At the TASK level, trigonal zirconium(IV) sulfide (ZrS2) (No. 164) (-1% biaxial strain in the (0001) plane) shows a harmonic mean of the directional hole effective masses of 0.683 m0.

According to Stillinger-Weber (force field), trigonal S4Se3TeZn8 (No. 156) has a mean atomic volume of 22.2 A^3/atom.

According to DFT (r2SCAN), orthorhombic BaCa2O9Ti3 (No. 65) has a calculated density of 4.693 g/cm^3, a nearest-neighbor distance averaged over all atoms of 2.093 angstrom, a unit-cell parameter a of 5.537 angstrom, a cell length b of 16.54 angstrom, a lattice constant c of 3.904 angstrom and a Ca-site bond length averaged over the 12 nearest neighbours of 2.740 angstrom.

According to RPBE, tetragonal B2CoPt (No. 119) (+1% biaxial strain in the (001) plane) has a density of states within about 0.2 eV of the Fermi energy of 0.282 states/eV per atom, an energy relative to the unstrained structure of 1.461 meV atom⁻¹ and a ⟨σ∥⟩ (tension positive) of 2.826 GPa.

At the DFT (LDA) level, trigonal AsIn2P (No. 156) shows a mean atomic volume of 25.8 A^3/atom.

According to DFT (LDA), hexagonal tin carbide (SnC) (No. 187) (remark: doubtful: it includes the strain energy of another functional's geometry) has a ΔE relative to P63mc of 802.6 meV atom⁻¹.

At the DFT (r2SCAN) level, Lu3ZrSe4 (Pm-3m) shows a formation energy per atom of -1.62 eV per atom.

According to DFT (r2SCAN), Zn2YNbO6 (Cc) has a mean atomic volume of 13.0 A^3/atom.

At the TPSS level, rhombohedral C2HfTa (No. 166) (-1.5% biaxial strain in the (0001) plane) shows a calculated energy band gap of 0.00 eV.

According to PBE+D3(BJ), rhombohedral GaInSeTe (No. 160) has a stiffness matrix element C13 of 12.48 GPa, a stiffness matrix element C33 of 34.47 GPa and a stiffness matrix element C44 of 11.40 GPa.

According to DFT-PBEsol, a 2D form of CSeW (+3% biaxial strain in its plane) has a nearest-neighbor distance averaged over all atoms of 2.051 angstrom, a geometric thickness (center to center of the outermost atoms) of 3.985 angstrom, a minimum first-shell coordination distance d_min of C of 2.006 angstrom and a distance from carbon to the furthest atom in its first coordination sphere of 2.141 angstrom.

According to PBEsol+D3(BJ), orthorhombic AlB3N4 (No. 44) (remark: doubtful) has a harmonic mean of the directional hole effective masses of 1.111 m0.

In experiments on CsPbBr3 (Pm-3m), the volume is 40.45 Å³/atom (diffraction). According to DFT-PBEsol, cubic cesium lead tribromide (No. 221) has a mean atomic volume of 42.2 A^3/atom.

According to PET-OMAD-S (machine-learned potential), rhombohedral La2NP (No. 166) (+1% biaxial strain in the (0001) plane) has an energy relative to the unstrained structure of 1.704 meV atom⁻¹ and a ⟨σ∥⟩ (tension positive) of 1.253 GPa.

At the DFT-PBE level, orthorhombic In2N3Y (No. 71) shows a calculated smallest valence-to-conduction band gap at the same k-point of 0.472 eV.

At the rev-vdW-DF2 level, MoSeTe (P-6m2) (-2% biaxial strain in the (0001) plane) shows a unit-cell parameter a of 3.347 angstrom, a lattice constant c of 13.68 angstrom, a calculated density of 7.571 g/cm^3, a nearest-neighbor distance averaged over all atoms of 2.626 angstrom, a minimum first-shell coordination distance d_min of Te of 2.703 angstrom and a distance from tellurium to the furthest atom in its first coordination sphere of 2.703 angstrom.

At the DFT (r2SCAN) level, a sheet of ZrSnS4 (+2.4% uniaxial strain in its plane, at right angles to a shortest lattice vector) shows a calculated smallest valence-to-conduction band gap at the same k-point of 1.193 eV.

At the DFT-PBEsol level, orthorhombic AlCuNb2 (No. 47) shows a mean atomic volume of 15.4 A^3/atom.

At the DFT-PBEsol level, wurtzite GaP (P63mc) (+0.5% uniaxial strain along [1-100]) shows a lowest zone-centre optic mode frequency (negative when imaginary) of 73.47 cm-1.

According to DFT-PBE, trigonal Al3Ga2N6Y (No. 156) (+1% biaxial strain in the (11-20) plane) has a mean atomic volume of 12.3 A^3/atom.

According to rev-vdW-DF2, V (Im-3m) has a density of states within about 0.2 eV of the Fermi energy of 1.775 states/eV per atom and a mean Fermi velocity ⟨vF⟩ of 3.979 10⁵ m/s.

At the GW (G0W0@PBE) level, tetragonal Al2GaInN4 (No. 82) (at 2.5 GPa) shows a calculated energy band gap of 3.38 eV.

At the DFT (r2SCAN) level, tetragonal caesium germanium iodide (CsGeI3) (No. 127) shows a CBM effective mass of 0.10 m0.

According to SCAN, InGa3N4 (Pm) (+2% uniaxial strain along [010]) has a mean atomic volume of 12.5 A^3/atom.